DFT results

formula  symmetry  case  experiment  functional  remark  result
monoclinic potassium tantalate (KTaO3)  C2/c  -  KTaO3 (perovskite, Pm-3m): formation enthalpy -1408 kJ/mol, or -2.919 eV/atom (powder, calorimetry)  MACE-MPA-0+D3(BJ) (machine-learned potential)  -  ΔH_f -2.77 eV atom⁻¹
MgGa2SnN4  Pm  -  -  GW (G₀W₀@r2SCAN)  -  theoretical maximum bandgap in the neighbourhood of the Fermi energy 2.131 eV; theoretical HOMO-LUMO energy gap ΔE_HL 2.131 eV
orthorhombic vanadium oxydifluoride (VOF2)  Imm2  two-dimensional crystal, 1 layer  -  HSE06+D3  -  magnetic moment per atom 0.25 μB/atom
monoclinic HfSrP2O8  C2/m  As-for-P substitution (As_P), 1 in 6  -  r2SCAN  -  substitution energy E_sub 4.12 eV
Ca2NiWO6  P21/c  (010) surface, 8.3 Å film  -  vdW-DF-cx  -  theoretical energy gap 0.20 eV
monoclinic Mn2SrF6  C2/m  Cr-for-Mn substitution (Cr_Mn), 1 in 8  -  AM05  not the ground state  cell spin magnetic moment 39 μB; largest atomic spin magnetic moment 4.641 μB
rhombohedral Pd2LaMg  R-3m  neutral Pd-site vacancy (V_Pd), 64-atom cell  -  r2SCAN  -  DOS within ~0.4 eV of E_F 0.445 states/eV per atom
rhombohedral Al3In3PAs5  R3  neutral native Al interstitial (Al_i), 24-atom cell, from the pure elements  -  N12  doubtful: it includes the strain energy of another functional's geometry  defect formation enthalpy ΔH_f 2.09 eV
orthorhombic In3MgSr  F222  -  -  r2SCAN  -  cell parameter a 6.643 Å; length of lattice vector b 6.645 Å; lattice constant c 12.66 Å; crystallographic density D_x 5.425 g/cm^3; ⟨d_NN⟩ 3.019 Å; mean separation ⟨d⟩ between strontium and its 16 closest neighbors 3.774 Å
Li2HfTeO6  R3  neutral Hf vacancy, 70-atom cell, from the pure elements  -  HSE06  doubtful: it includes the strain energy of another functional's geometry  defect formation enthalpy ΔH_f 18.38 eV
tetragonal InTlF3  I4/mmm  (100) slab, 6.5 Å film  -  vdW-DF2  doubtful: it includes the strain energy of another functional's geometry  specific surface energy 0.44 J m-2
orthorhombic VCa3N3  Cmcm  Cr-for-vanadium substitution (Cr_V), 1 in 4  -  PBEsol  -  substitution energy E_sub 0.93 eV